DFT results

crystal	space group	system	method	remark	result	measured
Ga3In5P4Sb4	Pm	-	LAK	doubtful: it includes the strain energy of another functional's geometry	enthalpy of mixing ΔH_mix from the R3m end members In2PSb and Ga2PSb 7.772 meV per atom	-
Mg6SeSTe4	Cm	-	DFT (r2SCAN)	-	ρ 4.463 g/cm3; average nearest-neighbor distance ⟨dNN⟩ 2.806 Å; a-axis lattice constant 21.10 Å; length of lattice vector b 4.067 Å; unit cell dimension c 7.051 Å; angle β between the conventional lattice vectors a and c 109.4 degrees	-
Sn3SSe5	Cm	sheet, 1 layer	r2SCAN+D3(BJ)	-	calculated lowest direct bandgap 1.138 eV	bulk Sn3SSe5 (alloy, P-3m1): optical gap 1.41 eV (300 K, piezoreflectance)
MoHfP2 (010)	Imm2	3.4 Å film	DFT (PBE)	-	average nearest-neighbor distance ⟨dNN⟩ 2.437 Å; height difference between the highest and lowest nuclei in the film 4.826 Å; minimum interatomic distance 2.408 Å	-
L10 PtFe (110)	-	9.5 Å film	DFT (LDA)	doubtful: it includes the strain energy of another functional's geometry	γ_surf 2.78 J/m2	-
Al2NP (11-20)	R3m	5.2 Å film	DFT (PBEsol)	-	calculated band gap 0.78 eV	-
Ga2InN3	P3m1	-	DFT (PBE)	-	calculated widest band gap in the vicinity of the Fermi level 0.362 eV; calculated energy separation between the highest filled and lowest empty states 0.362 eV	-
NiRu3Si8	Pm-3m	-	PBE+rVV10L	-	N(E) within ~0.4 eV of EF 0.461 states/eV per atom	-
Mo2TiWTe8	P3m1	neutral tellurium vacancy (VTe) (site 8 of 8), 36-atom cell, from the pure elements	PET-OMAD-S (machine-learned potential)	doubtful: it includes the strain energy of another functional's geometry	formation energy 2.36 eV	-
Pb2SnGeCl8	Pm	-	DFT (PBEsol)	doubtful: it includes the strain energy of another functional's geometry	enthalpy of mixing ΔH_mix from the Pmn21 end members PbSnCl4 and PbGeCl4 6.535 meV per atom	-
Ga6In2P6SbAs	P1	-	revTPSS	-	formation energy per atom -0.25 eV/atom	-
SiGe2	C222_1	-	DFT (r2SCAN)	-	volume per atom 20.0 Å³/atom	-
AlGaNP	P3m1	neutral nitrogen vacancy (VN) (next to 4 Al), under -1% of biaxial strain in the (0001) plane (on the ordered crystal's own axes), 32-atom cell	DFT (PBE)	doubtful	total spin moment per cell 0.313 Bohr magnetons; maximum local spin moment 0.054 Bohr magnetons	-
Al2In2N3P	Cm	neutral aluminum-on-phosphorus antisite defect (AlP), 32-atom cell, from the pure elements	DFT (PBEsol)	-	formation energy 3.95 eV	-
TaAlO4	-	(001)-oriented film, about 10 Å thick, with Se for the outermost O	HSEsol	-	calculated lowest direct bandgap 2.199 eV	-
MoS2	-	two-dimensional (2D) nanosheet	DFT (LDA)	-	ionization potential 6.17 eV	-
Ag3PS4 (100)	Pmn2_1	11.3 Å film	MACE-MPA-0 (machine-learned potential)	-	γ_surf 0.24 J/m2	-
Sn2SeS3	R-3m	-	HSE06@PBE	-	calculated widest band gap in the vicinity of the Fermi level 1.455 eV; calculated energy separation between the highest filled and lowest empty states 1.455 eV	-
Li2TaNbO6	R3	neutral Nb-on-Ta antisite, 40-atom cell	DFT (PBE)	-	average outward displacement of the defect's nearest neighbors -0.002 Å; maximum displacement of a host atom from its unrelaxed position 0.036 Å	-
ZnMg3S4	P-6m2	-	DFT (PBEsol)	-	formation energy per atom -1.20 eV/atom	-
Al2CdO4	Cmcm	-	SevenNet-0 (machine-learned potential)	-	formation energy per atom -2.39 eV/atom	Al2CdO4 (phase not stated): formation enthalpy -1919 kJ/mol (298 K)
wurtzite InN	P63mc	(11-20) surface, 9.0 Å film	r2SCAN0	-	calculated lowest direct bandgap 1.980 eV	bulk InN (P63mc): band gap 0.7 eV (photoluminescence)
WCu2S2Se2	Fmm2	two-dimensional (2D) nanosheet, 2 layers	PBE+D3(BJ)	-	reciprocal of the direction-averaged inverse hole effective mass 0.595 mₑ	-
NiHfSi	I-4m2	neutral native nickel interstitial (Ni_i), under -0.75% of biaxial strain in the (001) plane (on the ordered crystal's own axes), 24-atom cell	DFT (PBE)	-	maximum displacement of a host atom from its unrelaxed position 0.091 Å	-
TlAuSe2 (100)	I-4m2	3.7 Å film	DFT (PBEsol)	doubtful: the cells may differ in a second way, such as a distortion that only some of them made, so their differences needn't come from the stated change	E_vac − EF 5.44 eV	-
Si3GeSn2 (100)	Imm2	4.1 Å film, hydrogen-capped	DFT (PBE)	-	ionization potential 4.75 eV	-
Nb2TaCN2	Immm	neutral tantalum-on-niobium antisite defect (TaNb), 30-atom cell, from the pure elements	DFT (r2SCAN)	doubtful: the cells may differ in a second way, such as a distortion that only some of them made, so their differences needn't come from the stated change	formation energy 0.02 eV	-
CrW2NbP2	P4mm	neutral chromium-on-niobium antisite defect (CrNb), 24-atom cell	DFT (PBE)	-	average outward displacement of the defect's nearest neighbors -0.040 Å; maximum displacement of a host atom from its unrelaxed position 0.091 Å	-
Al12W	Im-3	-	DFT (PBEsol)	-	N(E) within ~0.4 eV of EF 0.315 states/eV per atom	-
AuPd	R-3m	neutral oxygen in an interstitial position (O_i), under +1% of biaxial strain in the (0001) plane ({111} on the underlying cubic axes), 32-atom cell	DFT (PBEsol)	-	N(E) within ~0.4 eV of EF 0.638 states/eV per atom	-
In2K9Cs3As6	Pm	-	r2SCAN+D3(BJ)-ATM	-	reciprocal of the direction-averaged inverse hole effective mass 2.184 mₑ	-
HfZnO2F2	Cm	-	DFT (PBE)	-	conduction-band effective mass 0.51 mₑ	-